Calculated properties

r²SCAN+rVV10 predicts that C₃₆H₂₀F₄N₁₀O₈ (space group P1̄) has a computed E_gap of 0.4 eV.
HSE predicts that Sr2Pt8Ge (space group Amm2) has a computed E_gap of 0.0 eV.
HSE predicts that RhTaTe₄ (space group Pmn2₁) has a computed E_gap of 0.0 eV.
HSE predicts that AgBr₅Fe (space group C2/c) has a computed E_gap of 0.5 eV.
HSE gives HSeTeV (space group R3m) a computed E_gap of 1.2 eV.
r²SCAN+rVV10 predicts that As₂NPSr₆ (space group P2₁/c) has a computed E_gap of 1.2 eV.
HSE gives Na4Pu3MoN8 (space group Cm) a computed E_gap of 0.3 eV.
HSE predicts that ClFeO₂ (space group P2/c) has a computed E_gap of 1.9 eV.
r²SCAN gives Rb2TcClF5 (space group I4mm) a computed E_gap of 2.7 eV.
HSE predicts that NPSe₂Y₄ (space group P2/m) has a computed E_gap of 0.0 eV.
When Zn2InGaO5 (P63/mmc) is measured, the band gap is 3.16 eV (powder, diffuse reflectance). GW (G0W0 from r²SCAN) gives Zn2InGaO5 (space group P63/mmc) a computed E_gap of 3.5 eV.
HSE gives Cr₂NiO₈Rb (space group P3̄) a computed E_gap of 2.0 eV.
r²SCAN+U+rVV10 gives FeGaCl5 (space group C2/c) a computed E_gap of 3.4 eV.
r²SCAN predicts that CFeMn₂Zn (space group P4/mmm) has a computed E_gap of 0.0 eV.
r²SCAN+rVV10 gives Ag2MgBr4 (space group I-42m) a computed E_gap of 2.6 eV.
HSE predicts that Cs₂F₆NaTb elpasolite (remark: 4f levels left out) has a computed E_gap of 9.2 eV.